Simulation summary

1. monoclinic Ba1 La2 Nb2 O12 W1 (C2/c): HSE06 computed band gap 5.22 eV
2. K2NaAgAl4S8 (P-1): HSE06 computed band gap 3.62 eV
3. hexagonal Te1 Zn1 (P6422): DD-RSH-CAM with spin-orbit coupling computed band gap 1.48 eV [experiment: Te1 Zn1 (F-43m): band gap 2.39 eV (2 K)]
4. tetragonal Al2 O5 Si1 (I41/amd): DD-r²SCANH computed band gap 9.70 eV [experiment: Al2 O5 Si1 (Pnma): band gap 9.1 eV (single crystal, XPS valence edge plus core-level electron energy loss onset)]
5. cubic Al2 Pd1 Rh1 (Fm-3m): r²SCAN computed band gap 0.00 eV
6. orthorhombic B1 H2 N1 O1 (P212121): HSE06 computed band gap 7.95 eV
7. tetragonal Cd1 Ge7 P2 (I-4m2): HSE06 computed band gap 0.00 eV
8. rhombohedral K3 Sb10 Sn6 Tl1 Zn7 (R3c): HSE06 computed band gap 0.47 eV
9. Ge3TeSe2 (Pnma): HSE06 computed band gap 1.09 eV
10. monoclinic ordered PbSn0.5Ge0.5Te2 (Cm): HSE06 computed band gap 0.79 eV
11. monoclinic In10 Sn3 Te19 Tl2 (C2): r²SCAN+rVV10 computed band gap 1.10 eV
12. BeB2S4 (I-4): GW (G0W0@r²SCAN) computed band gap 3.78 eV
13. anticotunnite Li2O: DD-r²SCANH computed band gap 9.64 eV [experiment: Li2O (Fm-3m): band gap 8.0 eV]
14. rhombohedral Hf1 O3 Sn1 (R3m): HSE06 computed band gap 3.70 eV
15. cubic Be1 Se4 Zn3 (P-43m): G0W0 with spin-orbit coupling computed band gap 3.27 eV
16. triclinic Co1 Fe2 P6 (P-1): HSE06 computed band gap 1.35 eV
17. monoclinic Ba11 F1 H24 K1 O3 Os1 Ru3 (Pm): HSE06 computed band gap 3.11 eV
18. trigonal Al2 C2 Sr1 (P-3m1): G0W0 with spin-orbit coupling computed band gap 1.26 eV
19. orthorhombic Ag1 Cd1 O4 V1 (Pnma): r²SCAN computed band gap 2.38 eV
20. rhombohedral O3 Y2 (R-3): HSE06 computed band gap 5.74 eV [experiment: O3 Y2 (Ia-3): band gap 5.8 eV]
21. hexagonal In3 Ni2 Sc3 (P-62m): r²SCAN computed band gap 0.00 eV
22. triclinic C12H11BNF3 (P1): HSE06 computed band gap 2.61 eV
23. tetragonal ordered Mg0.25Zn0.75Se (I-42m): r²SCAN computed band gap 2.18 eV
24. AcMgCdAl2 (P42/mmc): PBEsol computed band gap 0.00 eV
25. Tl2InGaTe4 (I-42m): HSE06 computed band gap 0.93 eV [experiment: Tl2InGaTe4 (alloy, I4/mcm): band gap 0.85 eV (thermal gap from resistivity and Hall carrier density)]
26. rhombohedral O3 Pb1 Po1 (R3c): HSE06 computed band gap 3.71 eV
27. trigonal In1 O6 Sn1 Ta1 (P321): r²SCAN computed band gap 3.37 eV
28. RbTlIn2Se4 (I422): HSE06 computed band gap 2.97 eV
29. cubic Au1 Ga1 Ti1 (F-43m): HSE06 computed band gap 0.97 eV
30. orthorhombic Bi14 O26 Te7 (Fmm2): HSE06 computed band gap 0.81 eV
31. Tl2Si2O5 (R32): HSE06 computed band gap 4.11 eV
32. monoclinic Cd1 Li1 Nb1 O6 Ti1 (Pc): HSE06 computed band gap 4.37 eV